[M05] RbMgP [P4/nmm]: calculated E_g = 3.19 eV
[hybrid DFT (HSE06)] rocksalt magnesium telluride: calculated E_g = 1.03 eV; vs experiment: MgTe (F-43m): band gap 3.6 eV